DFT results

At the PBEsol level, orthorhombic VZr2HfN4 (space group Cmmm) shows a calculated E_gap of 0.00 eV.
At the HSE06@PBE level, Ba2HfPbO6 (space group P4/mmm) shows a calculated E_gap of 1.60 eV.
According to revPBE+D3(BJ), the (110) surface of fluorite-type LuH2 (space group Fm-3m) (3.5 Å film) has a calculated E_gap of 0.00 eV. Experiment gives bulk LuH2 (Fm-3m) a band gap of 0 eV (a metal, no gap).
According to PBE0, orthorhombic Al5GaP6 (space group Pmm2) has a calculated E_gap of 3.02 eV.
At the HSEsol level, trigonal strontium magnesium niobate (Sr3MgNb2O9) (space group P-3m1) shows a calculated E_gap of 4.14 eV.
According to HSE06, the (010) surface of PbTe (space group P63/mmc) (15.5 Å film) has a calculated E_gap of 0.83 eV. Experiment gives bulk PbTe (Fm-3m) a band gap of 0.3 eV (approximate).
According to HSE06, TlI (space group Fm-3m) has a calculated E_gap of 2.87 eV. As measured, TlI (Cmcm) has a band gap of 2.79 eV.
At the HSE06@PBE level, the (110) face of 3C-silicon carbide (d_slab = 14.0 Å, hydrogen termination) shows a calculated E_gap of 2.62 eV. When bulk SiC (3C, F-43m) is measured, the band gap is 2.36 eV (300 K).
At the HSE06@PBE level, rhombohedral lithium antimonate (LiSbO3) (space group R-3) shows a calculated E_gap of 4.51 eV.
According to HSE06, a sheet of TaRhS4 has a calculated E_gap of 1.11 eV.
According to PBEsol, triclinic Sn3SiS4Se4 (space group P1) has a calculated E_gap of 1.55 eV.
At the AM05 level, the (100) face of rutile ruthenium dioxide (11.2 Å thin film) shows a calculated E_gap of 0.00 eV. Experimentally, bulk RuO2 (rutile, P42/mnm) has a band gap of 0 eV (metallic, no gap).